DFT results

CaKBr2Cl (Cmcm) / DFT-HSE06 / theoretical band gap: 5.96 eV
Dy2CCl2 (P-3m1) / DFT-HSE06 (remark: 4f levels left out) / theoretical band gap: 1.53 eV
PbLi2GeS4 (I-42m) / DFT-HSE06 / theoretical band gap: 3.06 eV; vs measured: band gap = 2.41 eV
PbZnVO4(OH) (P212121) / DD-r2SCANH with spin-orbit coupling / theoretical band gap: 4.69 eV
Mg2BaF6 (Fm-3m) / DFT-HSE06 / theoretical band gap: 9.72 eV
Li2GeO3 (Cmc21) / DD-r2SCANH with spin-orbit coupling / theoretical band gap: 7.75 eV; vs measured: optical gap = 6.0 eV
normal spinel magnesium orthostannate (Fd-3m) / DD-r2SCANH with spin-orbit coupling / theoretical band gap: 5.19 eV
ZnNaP (Pnma) / DFT-r2SCAN / theoretical band gap: 1.62 eV